{"formula": "monoclinic Nb2O3I4", "sg": "C2", "xc": "r²SCAN+rVV10", "volume [A^3/atom]": 27.1}
{"formula": "orthorhombic CeFeO3 (cerium iron oxide)", "sg": "Pnma", "xc": "GGA-PBE", "ΔH_f [eV per atom]": -2.41}
{"formula": "orthorhombic K5NaS3 (potassium sodium sulfide)", "sg": "Imm2", "xc": "HSEsol", "ΔH_f [eV per atom]": -1.15}
{"formula": "monoclinic Tl2TiS3 (thallium titanium sulfide)", "sg": "P2_1/m", "xc": "HSE", "calculated E_gap [eV]": 0.96}
{"formula": "monoclinic Cs-Sr-Ca-Bi compound Cs2SrCaBi2", "sg": "P2_1/m", "xc": "HSE", "calculated E_gap [eV]": 1.61}
{"formula": "orthorhombic CsBi2CuS4 (cesium bismuth copper sulfide)", "sg": "Cmc2_1", "lab value": "volume = 26.35 Å³/atom (diffraction)", "xc": "GGA-PBE", "volume [A^3/atom]": 27.6}
{"formula": "Ca2MnO4", "sg": "Cmce", "xc": "r²SCAN", "ΔH_f [eV per atom]": -2.82}
{"formula": "Lu2CuPS2", "sg": "C2", "xc": "r²SCAN", "rigidity modulus [GPa]": 50, "modulus of elasticity in tension [GPa]": 124}